| compound | space group | lab value | functional | remark | result |
|---|---|---|---|---|---|
| rhombohedral boron monophosphide | R-3m, #166 | - | MS2 | - | E − EZB 113.1 meV/atom |
| β-AgMgSb | P4/nmm | AgMgSb (I-4c2): band gap 0.16 eV (estimate from experiment) | HISS | - | calculated band gap 0.0 eV |
| monoclinic MgAuZn | Pm, #6 | - | GGA-PBEsol | - | electronic DOS in a window of about ±0.2 eV centered on the Fermi energy 0.305 states/eV per atom; unscreened plasma energy averaged over polarisation directions 7.638 eV; ⟨ρλ⟩ (orientational average) 9.624 10⁻¹⁶ Ω m² |
| monoclinic InAsS3 | C2/m, #12 | - | rVV10 | - | formation energy -0.4 eV atom⁻¹ |
| orthorhombic FrRb3I4 | Cmmm, #65 | - | PBEsol+SOC | doubtful: it includes the strain energy of another functional's geometry | formation energy -1.6 eV atom⁻¹ |
| tetragonal LuP2O4Cl | P4/mmm, #123 | - | GGA-PBEsol | - | cell volume per atom 12 Å³/atom |
| InAl5As4Sb2 | P3m1 | - | HSE06 | doubtful: the gap is so narrow that the bands may be inverted | average electron effective mass 0.19 mₑ |
| orthorhombic Ti5Co | Cmmm, #65 | - | GGA-PBEsol | - | electronic DOS in a window of about ±0.2 eV centered on the Fermi energy 1.348 states/eV per atom; polycrystalline shear modulus in the Voigt-Reuss-Hill approximation 45.31 GPa; polycrystalline Young's modulus (Hill) 122.0 GPa; Voigt-Reuss-Hill Poisson ratio ν_VRH 0.346; aggregate compressional wave velocity VP 5.941 km/s; isotropic aggregate VS 2.884 km/s |